{"compound": "rhombohedral Cs7TlMg4CoMn3C24N24", "space_group": "R3m", "method": "DFT (r2SCAN)", "V/N [Å^3/atom]": 17.8}
{"compound": "Ru3Te5", "space_group": "Cmc21", "method": "r2SCAN+rVV10", "V/N [Å^3/atom]": 22.3}
{"compound": "SrMg5Ge3", "space_group": "Pnma", "method": "DFT (r2SCAN)", "V/N [Å^3/atom]": 21.9}
{"compound": "brannerite-type V2MgO6", "space_group": "C2/m", "method": "DFT (r2SCAN)", "V/N [Å^3/atom]": 11.2, "experiment": "volume 11.28 Å³/atom (diffraction)"}
{"compound": "monoclinic RhAs4", "space_group": "P21/c", "method": "r2SCAN+rVV10", "V/N [Å^3/atom]": 18.9}
{"compound": "rhombohedral SnIn2ZnO6", "space_group": "R3", "method": "r2SCAN+rVV10", "V/N [Å^3/atom]": 11.9}
{"compound": "orthorhombic SrRbI3", "space_group": "Cmcm", "method": "DFT (r2SCAN)", "V/N [Å^3/atom]": 46.1}
{"compound": "monoclinic NbHoO4", "space_group": "P2/c", "method": "DFT (r2SCAN)", "V/N [Å^3/atom]": 12.0}
{"compound": "monoclinic NbGaO2", "space_group": "P21", "method": "DFT (r2SCAN)", "V/N [Å^3/atom]": 14.4}
{"compound": "trigonal Ti2MnNiN4", "space_group": "P3m1", "method": "DFT (r2SCAN)", "V/N [Å^3/atom]": 10.4}
{"compound": "K3TlAt4", "space_group": "P63/mmc", "method": "r2SCAN+rVV10", "V/N [Å^3/atom]": 57.2}
{"compound": "orthorhombic Rh3ScO6", "space_group": "Pca21", "method": "DFT (r2SCAN)", "V/N [Å^3/atom]": 10.6}
{"compound": "HfRu5Cu2", "space_group": "P-6m2", "method": "DFT (r2SCAN)", "V/N [Å^3/atom]": 14.0}
{"compound": "triclinic HfNiSe4", "space_group": "P-1", "method": "r2SCAN+rVV10", "V/N [Å^3/atom]": 21.6}
{"compound": "orthorhombic Sn5Fe10Nb3Ti2", "space_group": "Imm2", "method": "DFT (r2SCAN)", "V/N [Å^3/atom]": 15.4}
{"compound": "LaTiSbS6", "space_group": "P21/m", "method": "r2SCAN+rVV10", "V/N [Å^3/atom]": 23.9}
{"compound": "triclinic In3Cr5Si2", "space_group": "P-1", "method": "DFT (r2SCAN)", "V/N [Å^3/atom]": 16.9}
{"compound": "monoclinic Au2Co2O5", "space_group": "C2/m", "method": "r2SCAN+U", "V/N [Å^3/atom]": 13.4}
{"compound": "orthorhombic AgLi2As", "space_group": "Cmcm", "method": "r2SCAN+rVV10", "V/N [Å^3/atom]": 17.5}
{"compound": "hexagonal Mo3C2H", "space_group": "P-6m2", "method": "DFT (r2SCAN)", "V/N [Å^3/atom]": 9.8}
{"compound": "monoclinic Ag3Co3Sb4", "space_group": "C2/m", "method": "r2SCAN+rVV10", "V/N [Å^3/atom]": 17.7}
{"compound": "Au3IrOF4", "space_group": "P1", "method": "r2SCAN+rVV10", "V/N [Å^3/atom]": 13.9}
{"compound": "Ti2AuGa", "space_group": "Cmcm", "method": "DFT (r2SCAN)", "V/N [Å^3/atom]": 16.3}
{"compound": "tetragonal SnMg2Ba", "space_group": "P4/nmm", "method": "DFT (r2SCAN)", "V/N [Å^3/atom]": 30.7}
{"compound": "Bi2NiS5", "space_group": "P-1", "method": "r2SCAN+rVV10", "V/N [Å^3/atom]": 23.3}
{"compound": "monoclinic WO2", "space_group": "P21/c", "method": "r2SCAN+rVV10", "V/N [Å^3/atom]": 11.0, "experiment": "volume 11.09 Å³/atom (diffraction)"}
{"compound": "triclinic Ni4GdBa3Cs23F48", "space_group": "P1", "method": "r2SCAN+U", "V/N [Å^3/atom]": 22.8}
{"compound": "hexagonal MoTi2As5", "space_group": "P-6m2", "method": "r2SCAN+rVV10", "V/N [Å^3/atom]": 19.3}
{"compound": "cubic LiAt", "space_group": "Fm-3m", "method": "r2SCAN+rVV10", "V/N [Å^3/atom]": 29.4}
{"compound": "tetragonal AlZnFe2", "space_group": "I4/mmm", "method": "DFT (r2SCAN)", "V/N [Å^3/atom]": 12.7}
{"compound": "MnInAl2", "space_group": "P4/nmm", "method": "DFT (r2SCAN)", "V/N [Å^3/atom]": 17.4}
{"compound": "monoclinic SnZrNiO6", "space_group": "P21/c", "method": "r2SCAN+U+rVV10", "V/N [Å^3/atom]": 11.4}